DFT results

Calculations on lithium strontium neptunium chloride (Li2SrNpCl8) (P2/m) with r²SCAN+U yield a magnetic moment of 0.25 μ_B/atom.

With r²SCAN, we obtain for LiAmO2 (Pnma) a magnetic moment of 1.50 μ_B/atom.

With r²SCAN, we obtain for calcium nickel carbide (CaNi4C) (P6/mmm) a magnetic moment of 0.00 μ_B/atom.

Calculations on Ba6InSn2 (Immm) with r²SCAN yield a magnetic moment of 0.25 μ_B/atom.

Calculations on Fe4CuZn4 (I4/mmm) with r²SCAN yield a magnetic moment of 1.15 μ_B/atom.

Calculations on CeCl3·7H2O (P-1) with r²SCAN+rVV10 yield a magnetic moment of 0.04 μ_B/atom.

Calculations on LiCaCeCl6 (P-31c) with r²SCAN+U yield a magnetic moment of 0.11 μ_B/atom.

Calculations on strontium chromium tin oxide (Sr3CrSn2O9) (C2/m) with r²SCAN+U yield a magnetic moment of 0.00 μ_B/atom.

With r²SCAN, we obtain for La2Fe3Ge5 (C2/m) a magnetic moment of 0.00 μ_B/atom.

Calculations on cesium copper chromium sulfide (Cs2Cu2CrS4) (P42/mcm) with r²SCAN yield a magnetic moment of 0.22 μ_B/atom.

With r²SCAN+U, we obtain for actinium iron hafnium oxide (AcFeHfO5) (C2/c) a magnetic moment of 0.00 μ_B/atom.

With r²SCAN, we obtain for CrCoRh4Ga2 intermetallic (P4/mmm) a magnetic moment of 0.64 μ_B/atom.

Calculations on sodium lithium uranium oxide (Na2LiUO4) (I4/mmm) with r²SCAN+U yield a magnetic moment of 0.00 μ_B/atom.

Calculations on barium iridium tantalum oxide (Ba4Ir3TaO12) (R-3m) with r²SCAN yield a magnetic moment of 0.00 μ_B/atom.

With r²SCAN, we obtain for copper manganese sulfide (CuMnS2) (I-42d) a magnetic moment of 1.00 μ_B/atom.

Calculations on CePtSn intermetallic (P-62m) with r²SCAN yield a magnetic moment of 0.35 μ_B/atom.

With r²SCAN+U, we obtain for sodium nickel manganese oxide (Na4Ni3MnO8) (C2/m) a magnetic moment of 0.19 μ_B/atom.

Calculations on Sc6Sn2P (P-62m) with r²SCAN yield a magnetic moment of 0.46 μ_B/atom.

Experimentally, Ni0.75Pd0.25 (alloy, Fm-3m) has a saturation moment per atom of 0.59 μB. With r²SCAN, we obtain for L12 PdNi3 a magnetic moment of 0.68 μ_B/atom.

With r²SCAN+rVV10, we obtain for bismuth gallium telluride (BiGa2Te4) (I4/m) a magnetic moment of 0.00 μ_B/atom.

With r²SCAN, we obtain for radium europium uranium oxide (Ra2EuUO6) (P21/c) a magnetic moment of 0.70 μ_B/atom.

Calculations on Ni3MnP4O16 (Pm) with r²SCAN+U yield a magnetic moment of 0.29 μ_B/atom.

With r²SCAN, we obtain for Ta2Nb6V intermetallic (P-1) a magnetic moment of 0.00 μ_B/atom.

With r²SCAN+rVV10, we obtain for cesium gadolinium selenide (CsGdSe2) (R-3m) a magnetic moment of 0.00 μ_B/atom.

Calculations on lanthanum magnesium manganese silicide (LaMgMnSi2) (I-4m2) with r²SCAN yield a magnetic moment of 0.71 μ_B/atom.

Calculations on barium magnesium chromium oxide (BaMg30CrO32) (P4/mmm) with r²SCAN+U yield a magnetic moment of 0.06 μ_B/atom.

With r²SCAN, we obtain for rubidium plutonium oxide (RbPuO4) (P21/c) a magnetic moment of 0.00 μ_B/atom.

With r²SCAN, we obtain for yttrium iron antimonide (YFeSb2) (P4/nmm) a magnetic moment of 0.77 μ_B/atom.

With r²SCAN, we obtain for BaCa2Ga2 (C2/m) a magnetic moment of 0.10 μ_B/atom.

Calculations on barium copper manganese bromide (BaCu2MnBr8) (C2/m) with r²SCAN+U+rVV10 yield a magnetic moment of 0.25 μ_B/atom.

Calculations on WCrNi14 (P4/mmm) with r²SCAN yield a magnetic moment of 0.17 μ_B/atom.

With r²SCAN, we obtain for Li2UPd5 intermetallic (I4/mmm) a magnetic moment of 0.00 μ_B/atom.